Computed values

GdRh2Pb in Fm-3m / DFT-r2SCAN / bulk modulus B 133 GPa
cubic ThRu₃C in Pm3̄m, cubic, spin-restricted / DFT-r2SCAN / bulk modulus B 236 GPa
orthorhombic LiB₆ in Cmmm, orthorhombic / DFT-PBE / bulk modulus B 181 GPa
cubic Be₃B₈ in P4̄3m, cubic, spin-restricted / DFT-PBE / bulk modulus B 214 GPa
monoclinic CsTiTaO₅ in C2/m, monoclinic / DFT-r2SCAN / bulk modulus B 78 GPa
tetragonal LaNbO₄ in I4₁/a, tetragonal / DFT-PBE / bulk modulus B 110 GPa [experimental value: LaNbO4 (C2/c): bulk modulus = 111 GPa (high-pressure study to 3.3 GPa)]
hexagonal CaRu₆B₄ in P6̄m2, hexagonal / DFT-PBE / bulk modulus B 237 GPa
MnV2N3 in R-3m / DFT-PBE / bulk modulus B 305 GPa
tetragonal ZrBeSi in I4₁md, tetragonal / DFT-r2SCAN / bulk modulus B 144 GPa
Ba2CoWO6 in Fm-3m / r2SCAN+U / bulk modulus B 141 GPa
orthorhombic PON in Pmn2₁, orthorhombic / DFT-r2SCAN / bulk modulus B 92 GPa [experimental value: PON (cristobalite-type, I-42d): bulk modulus = 83 GPa (298 K, nonhydrostatic compression, Birch-Murnaghan fit spanning a subtle transition at 12-20 GPa, synchrotron X-ray diffraction)]
rhombohedral CeNiF₆ in R3̄, rhombohedral / r2SCAN+U / bulk modulus B 13 GPa
monoclinic CuZnI₃ in Cm, monoclinic / r2SCAN+rVV10 / bulk modulus B 22 GPa
cubic LiVIr₂ in Fm3̄m, cubic / DFT-r2SCAN / bulk modulus B 246 GPa
orthorhombic Tl₂GeTe₄ in I222, orthorhombic / r2SCAN+rVV10 / bulk modulus B 19 GPa
trigonal CsRbPtC₂ in P3̄m1, trigonal / r2SCAN+rVV10 / bulk modulus B 41 GPa
orthorhombic BaNiP₂ in Cmcm, orthorhombic / DFT-r2SCAN / bulk modulus B 44 GPa
RuP in P213, no spin / DFT-r2SCAN / bulk modulus B 211 GPa
hexagonal Ta₃Ni₃BeB₂ in P6̄2m, hexagonal / DFT-r2SCAN / bulk modulus B 261 GPa
tetragonal La₃B₁₂O₂ in I4/mmm, tetragonal / DFT-PBE / bulk modulus B 153 GPa
Mg2PN3 in Cmc21 / DFT-PBE / bulk modulus B 149 GPa
tetragonal VCrNi₄Be₂ in P4/mmm, tetragonal / DFT-r2SCAN / bulk modulus B 185 GPa
hexagonal YbIr₃B₂ in P6/mmm, hexagonal / DFT-r2SCAN / bulk modulus B 255 GPa
hexagonal LaRhAs in P6₃/mmc, hexagonal / DFT-r2SCAN / bulk modulus B 109 GPa